Calculated properties

Cd5ZnSe5Te [P3]; GGA-PBEsol; computed width of the largest electronic gap close to EF 0.504 eV; computed E_gap (HOMO-LUMO) 0.504 eV
Ta3WSe8 [Cm], neutral Se vacancy defect (site 8 of 8), 36 atoms per supercell, pure elements as reference; rVV10; ΔEf 2.17 eV
Mo3S2Se3Te [Cm], isolated sheet, 1-layer; SG4 (remark: doubtful); E_vac − E_CBM 3.47 eV
K3OBr(1 0 0) surface [P4/mbm], slab thickness = 7.3 Å; HSE; avg. NN distance rNN 2.635 angstrom; height difference between the highest and lowest nuclei in the film 6.143 angstrom; smallest interatomic separation 2.380 angstrom
Ca3Mg4La [P4/mmm], neutral Ca self-interstitial, 32 atoms per supercell, pure elements as reference; GGA-PBEsol; ΔEf 2.13 eV
CrAu3 [I4/mmm], neutral Cr-on-Au antisite defect (site 2 of 3), 32 atoms per supercell; r²SCAN; density of states within about 0.4 eV of the Fermi energy 0.304 states/eV per atom; spin polarisation in the vicinity of the Fermi level 0.79 %; M_tot per cell 4.492 Bohr magnetons; highest spin moment of any atom 3.975 Bohr magnetons
YNi2In [P63/mmc]; HSE12s; density of states within about 0.2 eV of the Fermi energy 0.492 states/eV per atom
Y8SiAs4S3 [R-3m], Ge replacing As (site 1 of 2), on 1 of 8 sublattice sites; HSE; ΔE_sub 1.53 eV
Y5InSe4 [I4/m], (110) surface, 12.9 Å film; r2SCAN+D3(BJ)-ATM; density of states within about 0.2 eV of the Fermi energy 0.358 states/eV per atom
Y4ScSe4(1 1 0) surface [I4/m], slab thickness = 6.2 Å; SevenNet-l3i5 (machine-learned potential); surface energy γ 0.55 J/m^2
CoAuAgSn2(11-20) surface [P3m1], slab thickness = 8.7 Å; vdW-DF2; net magnetic moment μ 0.05 Bohr magnetons per atom
Hf3Zr3C4N2 [P-3m1], B replacing N, on 1 of 6 sublattice sites; HSE; ΔE_sub 2.84 eV
Ti4AlN3 [P63/mmc], Ca substituting for Ti (3-fold site), 12.5% Ca; WC (remark: doubtful: a missing or small moment may come from starting with too little spin, or none); M_tot per cell 0.000 Bohr magnetons; highest spin moment of any atom 0.000 Bohr magnetons
Sn2BiSbSe6 [R3]; PET-OMAD-S+D3(BJ) (machine-learned potential); enthalpy of formation -0.26 eV atom⁻¹
CaSe2O5 [C2/c], neutral O vacancy defect (site 3 of 3), 32 atoms per supercell, pure elements as reference; MACE-MPA-0 (machine-learned potential); ΔEf 2.37 eV
Hf4SnC2Bi [P-6m2], Al replacing Sn, on 1 of 4 sublattice sites; HSE; density of states within about 0.4 eV of the Fermi energy 0.323 states/eV per atom
Pb7Se2Te5 [P-1], neutral interstitial Li, 28 atoms per supercell; GGA-PBEsol; maximum host-atom displacement 0.251 angstrom
RbNaZnS2 [C2/c], neutral S vacancy defect, 30 atoms per supercell, pure elements as reference; r²SCAN; ΔEf 3.93 eV
Y2MnNi4P3 [P-4m2], neutral interstitial N, 40 atoms per supercell; GGA-PBEsol; density of states within about 0.4 eV of the Fermi energy 0.577 states/eV per atom; spin polarisation in the vicinity of the Fermi level 4.23 %; M_tot per cell 14.45 Bohr magnetons; highest spin moment of any atom 3.051 Bohr magnetons
Cs4RhO4 [C2/m], N replacing O, on 1 of 16 sublattice sites; HSE; computed width of the largest electronic gap close to EF 1.659 eV; computed E_gap (HOMO-LUMO) 1.659 eV; M_tot per cell 9 Bohr magnetons; highest spin moment of any atom 1.540 Bohr magnetons
YNb2Ru3(1 1 0) surface [P4/mmm], slab thickness = 6.7 Å; HSE12 (remark: doubtful: it includes the strain energy of another functional's geometry); surface energy γ 2.19 J/m^2
In8TeS2Se5 [P3m1], Cl replacing S (site 1 of 2), on 1 of 6 sublattice sites; HSE06+D3(BJ) (remark: doubtful: it includes the strain energy of another functional's geometry); ΔE_sub 1.12 eV
Nb4AlC3 [P63/mmc]; HSE; density of states within about 0.4 eV of the Fermi energy 0.246 states/eV per atom
Pd3Au [I4/mmm]; r2SCAN+SOC; density of states within about 0.4 eV of the Fermi energy 1.358 states/eV per atom
SrRh2B2(0 1 0) surface [Fddd], slab thickness = 7.0 Å; r2SCAN+D3(BJ)-ATM; surface energy γ 1.78 J/m^2
PtAgO2(0 0 1) surface [P2/m], slab thickness = 14.0 Å; r2SCAN+SOC (remark: doubtful: it includes the strain energy of another functional's geometry); surface energy γ 0.68 J/m^2
MgZn2-type KNa2, neutral Na-on-K antisite defect, 36-atom supercell, K-rich conditions; PET-MAD-S 1.6 (machine-learned potential); ΔEf 0.16 eV
CaAgGe2 [Pnma], Y substituting for Ca, 1 in 8; rev-vdW-DF2; density of states within about 0.4 eV of the Fermi energy 0.273 states/eV per atom
Na3Ba2SrAsSb2 [Amm2]; HSE; computed energy gap 1.42 eV
Be2Zn3SSe4(1 0 0) surface [I-4m2], slab thickness = 3.8 Å; GGA-PBEsol; E_vac − E_CBM 2.92 eV
AgSn2Bi(0 0 1) surface [Cmcm], slab thickness = 12.8 Å; HSE (remark: doubtful: it includes the strain energy of another functional's geometry); surface energy γ 0.55 J/m^2
InAs(0 0 1) surface [P42/mnm], slab thickness = 6.5 Å; HSEsol; E_vac − E_CBM 4.53 eV; vs experiment: InAs (F-43m): electron affinity 4.9 eV